Computed values

Crystal; Space group; System; observed; Theory; Remark; Result
AsO2 (arsenic dioxide); Pmna; P = 6 GPa; -; r2SCAN+D3(BJ); -; "longest center-to-vertex distance in the As coordination polyhedron 1.819 angstrom; change in cell volume -7.304 %"
CoNi7; Fm-3m; ε_biax = -1.5% in the (001) plane; -; PBEsol+DMFT; -; "largest screened d-shell local moment in the paramagnetic phase 1.312 μB; maximum equal-time d-shell moment 1.767 μB; mass enhancement m*/m 2.405"
RaMgPH; P3m1; -; -; PBEsol; -; atomic volume 21.9 Å³ per atom
Ta8Nb2CrMo; I4/mmm; -; -; SevenNet-0 (machine-learned potential); -; "GH 19.14 GPa; Young's modulus E in the Hill approximation 55.68 GPa; elastic constant C11 241.5 GPa; elastic constant C12 202.4 GPa; elastic constant C13 185.0 GPa; elastic constant C33 230.2 GPa"
SnGe4C7; P3m1; -; -; GFN1-xTB (tight binding); without LO-TO splitting; highest phonon wavenumber at q = 0 (without LO–TO splitting) 1163 cm^-1
epsilon-Au3In; -; ε_biax = +2.25% in the (001) plane; -; HSE06; -; density of states N(E) averaged over approximately EF ± 0.2 eV 0.271 states/eV per atom
Ni3Ag7; C2/m; -; -; EAM (force field); -; lowest ω_opt(Γ) (< 0 if imaginary) 57.02 cm^-1
SrSn2NiF8; P2/m; in the SrCo2NiF8 lattice; -; HSE06; -; "mh* (harmonic average over directions) 1.184 m_0; highest spin moment of any atom 1.750 μB"
LiZrRhPb; F-43m; -; -; revTPSS; doubtful; mh* (harmonic average over directions) 0.906 m_0
FeNiZn4Cd2; P4/mmm; -; -; PBEsol; -; net magnetization 0.27 μB per atom
Hf4CrCN4; I4mm; -; -; HSEsol; -; highest spin moment of any atom 3.234 μB
CdAt2; R-3m; -; -; rVV10; -; lowest ω_opt(Γ) (< 0 if imaginary) 15.06 cm^-1
PtCuAl6; P4/mmm; -; -; revTPSS; -; density of states N(E) averaged over approximately EF ± 0.2 eV 0.360 states/eV per atom
Ba2SrSb2; P-3m1; -; -; HSE12; -; electron effective mass 0.38 m_0
Sn2TiO4; P42/mbc; -1.5% uniaxial strain along [110]; -; r2SCAN; -; ⟨ε⊥⟩ 0.305 %
wurtzite ZnSe; P63mc; -0.75% uniaxial strain along [1-100]; unstrained ZnSe (wurtzite, P63mc): band gap = 2.8 eV (0 K, direct); GW (G0W0 from HSE06); -; computed energy band gap 2.86 eV
alpha-TiAu; -; -; -; optB86b-vdW; -; "density of states N(E) averaged over approximately EF ± 0.2 eV 0.540 states/eV per atom; mean magnitude of the group velocity on the Fermi surface 4.168 10⁵ m/s"
MgCd6S7; R3m; -; -; PBEsol; -; computed Eg^dir 1.216 eV
LaIrGe2; Cmcm; -; -; HSE06; -; atomic volume 20.7 Å³ per atom
C2F6Hg2O6Se2; P-1; P = 1.5 GPa; -; rVV10; -; electron effective mass 0.87 m_0
AuAg2Sn4; C2/m; ε_biax = -1.5% in the (001) plane; -; PBEsol; -; computed energy band gap 0.00 eV
AuAg4CuSn4; Pm; ε_biax = +1% in the (001) plane; -; r2SCAN; doubtful; density of states N(E) averaged over approximately EF ± 0.2 eV 0.295 states/eV per atom
AuCu2Al; P4/mmm; -; -; SCAN+rVV10; -; atomic volume 13.2 Å³ per atom
hexagonal tungstic oxide; P6/mmm; -; volume = 14.99 Å³/atom (diffraction); PET-OMat-S (machine-learned potential); -; atomic volume 15.7 Å³ per atom